Experimentally, unstrained In2O3 (R-3c) has a volume of 12.61 Å³/atom (diffraction). With r2SCAN+rVV10, we obtain for In2O3 (Cmc21) (-1.5% biaxial strain in the (001) plane) an atomic volume of 18.2 A^3/atom.

Calculations on Rb₂UO₄ (I4/mmm) with PET-MAD-S 1.6+D3(BJ) (machine-learned potential) yield an atomic volume of 18.5 A^3/atom.

Calculations on WTa₂Al₈ (C2/m) with DFT-PBEsol yield an atomic volume of 15.5 A^3/atom.

With MACE-MPA-0 (machine-learned potential), we obtain for GaAl₄P₄As (I-4) an atomic volume of 21.2 A^3/atom.

Calculations on BaSrPb (P4/nmm) with DFT-r2SCAN yield an atomic volume of 43.7 A^3/atom.

Calculations on ordered In₀.₈Ga₀.₂Sb (I-4) with DFT-PBEsol yield an atomic volume of 33.3 A^3/atom.

With DFT-PBEsol, we obtain for V₅RuFe₄ (P4/mmm) an atomic volume of 11.8 A^3/atom.

Calculations on Au4Ni2Li3 (C2/m) with DFT-HSE06 yield an atomic volume of 14.4 A^3/atom.

With HSE06+D3, we obtain for SiSSe (P222₁) an atomic volume of 23.8 A^3/atom.

Calculations on Ti₃GaC (Pm-3m) (+3% biaxial strain in the (001) plane) with r2SCAN+SOC yield an atomic volume of 14.9 A^3/atom.

Calculations on MgBe₂Zn₂S₅ (R3m) (R3m order with 40% unlike pairs) with DFT-HSE06 yield an atomic volume of 18.1 A^3/atom.

Calculations on BaCaMg4Sb4 (Cmme) with DFT-HSE06 yield an atomic volume of 29.4 A^3/atom.

With AM05, we obtain for Sc₂Se₃ (Immm) an atomic volume of 32.3 A^3/atom.

Calculations on SbInF6 (R-3) with DFT-PBEsol (remark: doubtful: it relaxed to a cell whose proportions differ from the given one's by over 8%) yield an atomic volume of 17.4 A^3/atom.

Experimentally, C2H5F6N2Sb (P21/c) has a volume of 11.39 Å³/atom (143 K, diffraction). With DFT (LDA), we obtain for C₂H₅F₆N₂Sb (P2₁/c) an atomic volume of 10.0 A^3/atom.

In the lab, PbTe (Fm-3m) shows a volume of 29.18 Å³/atom (diffraction). With PET-MAD-S 1.6 (machine-learned potential), we obtain for PbTe (P6₃/mmc) (started as wurtzite) an atomic volume of 43.3 A^3/atom.

Calculations on In₂Al₄As₅Sb (P3m1) (at 4 GPa) with DFT-PBEsol yield an atomic volume of 24.2 A^3/atom.

Calculations on CdRuNi2C (P4/mmm) (+3% uniaxial strain along [100]) with DFT-HSE06 yield an atomic volume of 12.1 A^3/atom.

Measurements on Ba3MgTa2O9 (P-3m1) at ambient pressure find a volume of 13.65 Å³/atom (diffraction). With HISS, we obtain for Ba3MgTa2O9 (P-3m1) (at 6 GPa) an atomic volume of 13.0 A^3/atom.

Calculations on Mg2Co2Si (P4/mbm) with DFT-r2SCAN yield an atomic volume of 14.0 A^3/atom.

In the lab, unstrained Fe (Im-3m) shows a volume of 11.78 Å³/atom (diffraction). With HSEsol, we obtain for epsilon-Fe (+3% uniaxial strain along [1-100]) an atomic volume of 9.5 A^3/atom.

Calculations on Hf₄GaO₈ (F-43m) (-1.5% biaxial strain in the (001) plane) with DFT-HSE06 (remark: doubtful: the cells may be in different spin or electronic states, so their differences needn't come from the stated change) yield an atomic volume of 15.0 A^3/atom.

Calculations on TiVCu (Cmmm) with DFT-PBEsol yield an atomic volume of 13.5 A^3/atom.

Calculations on C₆H₁₂Te₂ (P-1) with rVV10 yield an atomic volume of 11.2 A^3/atom.

Calculations on Li₂PbSn (F-43m) with DFT (LDA) yield an atomic volume of 22.8 A^3/atom.

With SevenNet-0 (machine-learned potential), we obtain for TaRuCoPt (Pmmm) an atomic volume of 14.4 A^3/atom.

With r2SCAN+D3(BJ), we obtain for VPt₂S₂Se₄ (P-3m1) (spins ferromagnetic) an atomic volume of 19.9 A^3/atom.

With SevenNet-0 (machine-learned potential), we obtain for Ba₂MgS₂Br₂ (I4/mmm) (+3.6% biaxial strain in the (001) plane) an atomic volume of 32.1 A^3/atom.

With DFT-PBEsol, we obtain for Ti₃Co₂Ni (C2/c) an atomic volume of 13.0 A^3/atom.

Calculations on Pt2NiAuAl6 (P3m1) with MACE-MPA-0 (machine-learned potential) yield an atomic volume of 15.9 A^3/atom.

Calculations on ZnCd4Se5 (I-4) with DFT (LDA) yield an atomic volume of 26.6 A^3/atom.

Calculations on Rh₆CoNiAl₈ (I4/mmm) with DFT-PBEsol yield an atomic volume of 12.7 A^3/atom.